Computed values

a learned potential, on a structure that the potential relaxed and DFT didn't run on AgInSn2O6 (space group C2/m) finished: volume by a learned potential, on a structure that it relaxed and DFT didn't = 16.28 Å³ per atom, formation energy by a learned potential, on a structure that it relaxed and DFT didn't = -1.543 eV per atom, energy above rivals by a learned potential, on a structure that it relaxed and DFT didn't = 162 meV per atom
r2SCAN+rVV10 run on NdTmS3 (space group P2_1/m) finished: energy of formation = -2.44 eV per atom
r2SCAN+D3 run on NHCl4 (space group P-1) finished: volume = 22.3 Å³ per atom
r2SCAN+rVV10 run on delta-ammonium bromide finished: density = 2.57 g/cm³, energy above competing phases = -97 meV/atom, cohesive energy = 3.20 eV/atom [measured: NH4Br (cubic, Pm-3m): density 2429 kg/m³, or 2.429 g/cm³ (298 K)]
r2SCAN run on Ca2InTaO6 (space group I4/m) finished: net moment = 0.00 μB per atom
r2SCAN+U run on Mn3VO6 (space group R3) finished: largest atomic moment = 4.10 μB, magnetisation = 0.45 T, lead of parallel spins over the best other order = -5.5 meV per magnetic atom
r2SCAN run on V2InC (space group P6_3/mmc) finished: bulk modulus = 166 GPa
r2SCAN run on Heusler Co2HfAl finished: density = 9.80 g/cm³, energy above competing phases = -79 meV/atom, cohesive energy = 5.41 eV/atom, states at Fermi level = 0.23 per eV per atom
r2SCAN run on spinel cadmium selenochromite finished: volume = 22.6 Å³ per atom [measured: volume 22.07 Å³/atom (diffraction)]
r2SCAN run on tetragonal dichromium boride finished: bulk modulus = 314 GPa
r2SCAN run on EuOs4B4 (space group P4_2/nmc) finished: net moment = 0.00 μB per atom
r2SCAN run on Ti6Ta4N5 (space group Amm2) finished: net moment = 0.00 μB per atom
PBE run on MgMnO3 (space group Pnma) finished: largest atomic moment = 2.30 μB, magnetisation = 0.00 T, lead of parallel spins over the best other order = -47 meV per magnetic atom [measured: MgMnO3 (R-3): ordered moment 2.527 μB (for Mn, 3 K, powder neutron diffraction)]
r2SCAN run on diiron trisulfide (space group C2/m) finished: volume = 18.4 Å³ per atom
r2SCAN+U run on Cs2LiFeF6 (space group Fm-3m) finished: net moment = 0.00 μB per atom
r2SCAN run on Cs2MnCrS4 (space group C2) finished: largest atomic moment = 3.93 μB, magnetisation = 0.14 T, lead of parallel spins over the best other order = -70 meV per magnetic atom